Simulation summary

compound	symmetry	case	theory	result	observed
HfTi2	P-62m	cell parameters taken from HfZr2	GAM	calculated energy gap 0.00 eV	-
AgC2N3	Pnma	biaxial ε_∥ = +2%, (001) plane	PET-OMat-S+D3(BJ) (machine-learned potential)	mean atomic volume 14.9 Å^3/atom	unstrained AgC2N3 (Pnma): volume 14.53 Å³/atom (diffraction)